Simulation summary

According to PBEsol+DMFT, MnAu$_5$Al in P4/mmm, No. 123 has a largest lasting moment of a d shell in the paramagnet of 3.964 μB and a largest instantaneous moment of a d shell of 4.029 μB.
According to r2SCAN+rVV10, a Mg substitutional on Sn in 1T-SnSe$_2$ in P$\bar{3}$m1, No. 164 (site fraction 1/9) has a calculated widest gap near the Fermi level of 0.566 eV and a calculated gap between filled and empty levels of 0.000 eV. When undoped SnSe2 (P-3m1) is measured, the band gap is 1.23 eV (piezoreflectance and absorption).
According to r²SCAN, the neutral Y self-interstitial in Mg$_3$Y$_3$PtCuAl in P3, No. 143 (vs. pure elements, 27 atoms/cell) has a defect formation energy of 2.99 eV.
At the PBEsol level, NbTl$_2$F$_4$ in Fmmm, No. 69 shows a density of states within about 0.4 eV of the Fermi level of 0.676 states/eV per atom.
At the HSE06 level, a H substitutional on N (next to 2 W and 3 Zr) in ZrWN$_2$ in P$\bar{6}$m2, No. 187 (site fraction 1/16) shows a density of states within about 0.4 eV of the Fermi level of 0.269 states/eV per atom.
At the r²SCAN level, perovskite YVO$_3$(001) surface in Pnma, No. 62 (7.8-Å-thick slab) shows a work function of 3.41 eV.
According to PBEsol, a Zn substitutional on Bi in Bi$_2$Si$_3$O$_9$ in P6$_3$/m, No. 176 (site fraction 1/4) has a substitution energy of 2.62 eV.
At the PBEsol level, an Al substitutional on Pt in PtMn in P4/mmm, No. 123 (site fraction 1/16) shows a net spin moment of the cell of 0.000 μB.